| formula | symmetry | case | theory | remark | result | measured |
|---|---|---|---|---|---|---|
| rhombohedral BaSrPdZn | R3m | - | HSEsol | - | volume per atom 34.9 Å3/atom | - |
| tetragonal calcium molybdate | I4₁/amd | - | PET-OMAD-S (machine-learned potential) | - | G_VRH 28.28 GPa; Hill Young's modulus E_H 75.39 GPa; elastic stiffness coefficient c11 145.1 GPa; elastic stiffness coefficient c12 29.93 GPa; elastic stiffness coefficient c13 44.87 GPa; elastic stiffness coefficient c33 149.2 GPa | CaMoO4 (I41/a): Young's modulus = 103 GPa; CaMoO4 (powellite, I41/a): shear modulus = 39.9 GPa (single crystal, 298 K, isotropic average) |
| chalcopyrite copper gallium selenide | I4̄2d | +2.25% biaxial strain in the (110) plane | PET-OMat-S+D3(BJ) (machine-learned potential) | without LO-TO splitting | maximum zone-center phonon frequency (no LO-TO splitting) 236 1/cm | unstrained CuGaSe2 (I-42d): highest zone-centre phonon = 257 cm⁻¹ (polarised infrared reflectivity) |
| tetragonal ordered In₀.₂Al₀.₈P₀.₆As₀.₄ | I4̄m2 | - | LDA | - | lowest optical phonon frequency at Γ (imaginary shown as negative) 55.01 1/cm | - |
| L10 NiPd | - | - | EAM (force field) | without LO-TO splitting | maximum zone-center phonon frequency (no LO-TO splitting) 254 1/cm | - |
| triclinic C₂F₆O₃ | P1̄ | - | r2SCAN+D3(BJ) | - | longest O–neighbour distance in the first coordination sphere 1.430 Å | - |
| Mg4Si3GeN8 | P1 | +1.2% uniaxial strain along [010] | r2SCAN | - | lowest optical phonon frequency at Γ (imaginary shown as negative) 195.4 1/cm; ⟨ε_∞⟩ 4.214; direction-averaged n(0) 2.053 | - |
| orthorhombic ordered CdS₀.₆Se₀.₂Te₀.₂ | Imm2 | - | HSE06 | - | heat of formation -0.72 eV atom⁻¹ | - |
| trigonal MgYAu₂Zn₂ | P3̄m1 | - | PBEsol | - | resistivity–mean free path product in the basal plane 10.47 10⁻¹⁶ Ω m²; product of resistivity and electron mean free path along the c direction 11.71 10⁻¹⁶ Ω m²; Poisson's ratio (Hill) 0.334; isotropic aggregate V_P 3.833 km/s; transverse elastic wave velocity in the polycrystal 1.912 km/s; Θ_D (elastic) 241.7 K | - |
| Nb3AlC | Pm-3m | - | LDA | - | N(E) within ~0.2 eV of E_F 1.283 states/eV per atom; G_VRH 29.17 GPa; Hill Young's modulus E_H 83.63 GPa; elastic stiffness coefficient c11 257.6 GPa; elastic stiffness coefficient c12 185.6 GPa; elastic stiffness coefficient c44 25.35 GPa | - |
| orthorhombic Ti₃HfC₃N | Amm2 | - | PBEsol | - | bulk modulus 267 GPa | - |
| tetragonal tristrontium aluminate | I4/mmm | +0.8% biaxial strain in the (001) plane | r2SCAN | - | volume per atom 13.1 Å3/atom | - |
| orthorhombic MoPd₃ | Pmm2 | - | PET-OMAD-S (machine-learned potential) | - | volume per atom 14.6 Å3/atom | - |
| Ag3H2F | I4/mmm | - | vdW-DF | without LO-TO splitting | maximum zone-center phonon frequency (no LO-TO splitting) 1503 1/cm | - |
| ZnSiPBi | I212121 | - | HSE06 | - | electron effective mass 0.08 m0 | - |
| monoclinic ordered Ga₀.₅Al₀.₅Sb | P2₁/m | - | r2SCAN-L | - | calculated band gap E_g 0.32 eV | - |